DFT results

Task: estimate the HSE06@PBE result for ordered AlTa$_{0.5}$Nb$_{0.5}$O$_{4}$ (Cm, no. 8) (+2.4% (010) biaxial strain).
Answer: calculated band gap 5.7 eV

Q: What does PBE+D3(BJ) give for PtZrS$_{2}$Se$_{2}$ (P3m1, no. 156) (remark: doubtful: the gap is so narrow that the bands may be crossed or inverted)?
A: The calculated band gap is 0.0 eV.

Task: estimate the hybrid DFT (HSE06) result for a sheet of ScSbSeTe2 (-0.5% uniaxial strain along a shortest lattice vector).
Answer: calculated band gap 1.3 eV

Q: What does LDA+U give for CaBaTi2O6 (P4mm)?
A: The calculated band gap is 2.2 eV.

Q: What does optB88-vdW give for ZnB4Sn (Pmmm) (P = 4 GPa)?
A: The calculated band gap is 0.0 eV.

Q: What does DFT (PBEsol) give for NiPb$_{2}$Se$_{2}$Te (P3m1, no. 156)?
A: The calculated band gap is 0.0 eV.

Q: What does AM05 give for CuAu-ordered GaP$_{0.5}$As$_{0.5}$ (P$\bar{4}$m2, no. 115)?
A: The calculated band gap is 1.1 eV.
As measured, GaP0.5As0.5 (alloy, F-43m) has a band gap of 2.0 eV (300 K).

Task: estimate the DFT (r2SCAN) result for ordered Cd$_{0.5}$Zn$_{0.5}$O (R3m, no. 160) (+3% [0001] uniaxial strain).
Answer: calculated band gap 0.3 eV